Computed values

## AlGaNSb (Cm, no. 8)
DFT (PBE) results
ρ: 5.081 g/cm³
average nearest-neighbor distance: 2.124 angstrom
lattice parameter along the a axis: 14.78 angstrom
unit cell dimension b: 3.157 angstrom
unit-cell parameter c: 7.194 angstrom
interaxial angle β in the conventional cell: 115.2 °

## orthorhombic SnPd, under biaxial strain of +1% in the (010) plane, other dimensions fixed
RPBE results
density of electronic states g(E) within roughly 0.2 eV on either side of the Fermi level: 0.282 states/eV per atom
energy relative to the unstrained structure: 2.362 meV atom⁻¹
average in-plane stress (tensile positive): 1.618 GPa

## Ga3ScB3 (R3m, no. 160), constrained to the GdGa3B3 lattice
DFT (PBEsol) results
density of electronic states g(E) within roughly 0.2 eV on either side of the Fermi level: 0.439 states/eV per atom

## lithium indium sulfide (Pmmm, no. 47)
DFT (PBE) results
enthalpy of formation: -0.59 eV atom⁻¹

## OsPbAs2 (R3m, no. 160), at 4 GPa
DFT (PBE) results
density of electronic states g(E) within roughly 0.2 eV on either side of the Fermi level: 0.692 states/eV per atom
Fermi velocity averaged over the Fermi surface: 4.429 10⁵ m/s

## BiSn2Co7Ag2 (P3m1, no. 156)
DFT (PBE) results
net spin moment: 0.62 μB/atom

## strontium magnesium fluoride (P4/nmm, no. 129)
DFT (PBEsol) results
enthalpy of formation: -3.63 eV atom⁻¹

## WGe2SiO8 (Immm, no. 71), under biaxial strain of +2.4% in the (001) plane
PET-MAD-S 1.6 (machine-learned potential) results
cell volume per atom: 9.9 Å³ per atom

## PdPtSi2 (P2_1/m, no. 11), under biaxial strain of -3% in the (010) plane, other dimensions fixed
DFT (PBE) results
density of electronic states g(E) within roughly 0.2 eV on either side of the Fermi level: 0.204 states/eV per atom

## Co4NbTi (F-43m, no. 216)
DFT (PBE) results
density of electronic states g(E) within roughly 0.2 eV on either side of the Fermi level: 1.460 states/eV per atom

## CaSnS2 (R-3m)
GW (G0W0 from PBE) results
calculated direct gap E_g,dir: 1.849 eV

## YScInN3 (P3m1), -2% uniaxial strain along [0001]
r2SCAN meta-GGA results
m_h* (harmonic average over directions): 0.598 m_e

## VTiO4 (Pmn2_1, no. 31)
DFT-LDA results
density of electronic states g(E) within roughly 0.4 eV on either side of the Fermi level: 0.380 states/eV per atom
spin polarization near the Fermi level: 70.21 %
maximum site-projected spin moment: 0.740 Bohr magnetons

## Cu2ZnSnS4 (I-4), +1.5% uniaxial strain along [001]
PET-OMat-S (machine-learned potential) results
energy relative to the unstrained structure: 0.679 meV atom⁻¹
uniaxial stress (tension positive): 0.729 GPa

## ordered ZnSe0.75Te0.25 (P3m1, no. 156)
SevenNet-0+D3(BJ) (machine-learned potential) results
remark: without LO-TO splitting
highest optical phonon frequency at Γ: 219 1/cm

## SnGe3Te4 (Pm), +3% biaxial strain in the (001) plane
DFT-LDA results
cell volume per atom: 28.5 Å³ per atom

## AuAlO2 (R-3m)
SevenNet-0 (machine-learned potential) results
enthalpy of formation: -1.91 eV atom⁻¹

## SnPt2YP (P4/nmm, no. 129)
DFT (PBE) results
cell volume per atom: 19.9 Å³ per atom

## ordered In1.5Al0.5O3 (Cm, no. 8)
DFT (PBE) results
m_h* (harmonic average over directions): 1.555 m_e

## Sn2GeSi4 (R3m), +0.5% biaxial strain in the (0001) plane
DFT (PBE) results
density of electronic states g(E) within roughly 0.4 eV on either side of the Fermi level: 0.138 states/eV per atom
energy relative to the unstrained structure: 0.452 meV atom⁻¹
average in-plane stress (tensile positive): 0.678 GPa

## cesium thallium trichloride (Pm-3m, no. 221)
DFT (PBE) results
lattice parameter along the a axis: 5.583 angstrom
ρ: 4.232 g/cm³
average nearest-neighbor distance: 3.023 angstrom

## Sn3Zn2HgP6 (P-4m2, no. 115), under biaxial strain of +3% in the (001) plane, other dimensions fixed
HSE06 hybrid DFT results
calculated band gap: 0.46 eV

## ZrSnGe2Se8 (Pmm2, no. 25), at 8 GPa
PBE+D3(BJ) results
density of electronic states g(E) within roughly 0.4 eV on either side of the Fermi level: 0.415 states/eV per atom

## AlNiCuTi (P4mm, no. 99)
PET-OMat-S (machine-learned potential) results
cell volume per atom: 13.3 Å³ per atom

## ordered Mg0.75Zn0.25S (Pm-3m, no. 221)
r2SCAN meta-GGA results
calculated band gap: 0.60 eV

## Mg4N (Pm-3m)
PBE+D2 results
K_0: 77 GPa

## cubic double perovskite barium zinc tungstate, uniaxial [110] strain of +2.4%, laterally clamped
DFT (PBEsol) results
average nearest-neighbor distance: 2.139 angstrom
distance from oxygen to the closest atom in its first coordination shell: 1.935 angstrom
longest O bond length in the first coordination shell: 2.156 angstrom

## ordered SrCuSi0.5Ge0.5 (Pmm2, no. 25), under biaxial strain of +2% in the (001) plane
r2SCAN meta-GGA results
density of electronic states g(E) within roughly 0.2 eV on either side of the Fermi level: 0.473 states/eV per atom

## Cu3SbS4 (I-43m, no. 217)
AM05 results
lowest optical phonon frequency at Γ (imaginary shown as negative): -117.6 1/cm

## 2H-tungsten diselenide, under biaxial strain of -1.6% in the (0001) plane
GFN1-xTB (tight binding) results
cell volume per atom: 18.3 Å³ per atom
lab value: unstrained WSe2 (P63/mmc): volume 20.15 Å³/atom (diffraction)

## GeSc2S2Te2, 2D sheet
rSCAN results
remark: doubtful
work function φ: 5.38 eV

## CuAu-type copper indium diselenide, under biaxial strain of +2% in the (001) plane
DFT (PBEsol) results
cell volume per atom: 24.4 Å³ per atom
lab value: unstrained CuInSe2 (I-42d): volume 24.24 Å³/atom (diffraction)